Simulation summary

MACE-MPA-0 (machine-learned potential) run on lithium scandate [P63/mmc] (remark: without LO-TO splitting) finished: highest phonon wavenumber at q = 0 (without LO–TO splitting) = 893 1/cm
GGA-PBE run on NbW2Al [Fm-3m] (remark: without LO-TO splitting) finished: highest phonon wavenumber at q = 0 (without LO–TO splitting) = 305 1/cm
PET-OMat-S (machine-learned potential) run on CuAu-ordered InGaSb2, -0.8% [100] uniaxial strain (remark: without LO-TO splitting) finished: highest phonon wavenumber at q = 0 (without LO–TO splitting) = 193 1/cm
r²SCAN run on thorium titanate [C2/c], -0.5% [010] uniaxial strain (remark: without LO-TO splitting) finished: highest phonon wavenumber at q = 0 (without LO–TO splitting) = 734 1/cm; vs measured: unstrained ThTi2O6 (brannerite (monoclinic), C2/m): highest zone-centre phonon 765 cm⁻¹ (ceramic, Raman spectroscopy)
GGA-PBE run on CaF2-type cobalt disilicide (remark: without LO-TO splitting) finished: highest phonon wavenumber at q = 0 (without LO–TO splitting) = 332 1/cm
PET-MAD-S 1.6 (machine-learned potential) run on Ta2GeSn [P-6m2] (remark: without LO-TO splitting) finished: highest phonon wavenumber at q = 0 (without LO–TO splitting) = 226 1/cm
GGA-PBEsol run on Ba2HfZrO6 [P4/mmm], at 1.5 gigapascals (remark: without LO-TO splitting) finished: highest phonon wavenumber at q = 0 (without LO–TO splitting) = 745 1/cm
optB88-vdW run on AuAgSc2 [Fm-3m] (remark: without LO-TO splitting) finished: highest phonon wavenumber at q = 0 (without LO–TO splitting) = 203 1/cm
SevenNet-0 (machine-learned potential) run on Nb4SiCN2 [C2/m] (remark: without LO-TO splitting) finished: highest phonon wavenumber at q = 0 (without LO–TO splitting) = 576 1/cm
PET-OMAD-S (machine-learned potential) run on Hf2TiC3 [P-3m1] (remark: without LO-TO splitting) finished: highest phonon wavenumber at q = 0 (without LO–TO splitting) = 668 1/cm
PET-MAD-S 1.6 (machine-learned potential) run on Na6CSe [P-6m2] (remark: without LO-TO splitting) finished: highest phonon wavenumber at q = 0 (without LO–TO splitting) = 321 1/cm
r²SCAN run on Sn2SSe [P4/mmm] (remark: without LO-TO splitting) finished: highest phonon wavenumber at q = 0 (without LO–TO splitting) = 94 1/cm
GGA-PBEsol run on NaLi2F3 [Immm], at 6 gigapascals (remark: without LO-TO splitting) finished: highest phonon wavenumber at q = 0 (without LO–TO splitting) = 477 1/cm
PET-OMAD-S (machine-learned potential) run on HfCo2 [Fd-3m], at 6 gigapascals (remark: without LO-TO splitting) finished: highest phonon wavenumber at q = 0 (without LO–TO splitting) = 347 1/cm
MACE-MPA-0 (machine-learned potential) run on Hg8S7Se [P3m1] (remark: without LO-TO splitting) finished: highest phonon wavenumber at q = 0 (without LO–TO splitting) = 259 1/cm
rVV10 run on L10 PtPd, (001) biaxial strain, ε = -1.5% (remark: without LO-TO splitting) finished: highest phonon wavenumber at q = 0 (without LO–TO splitting) = 194 1/cm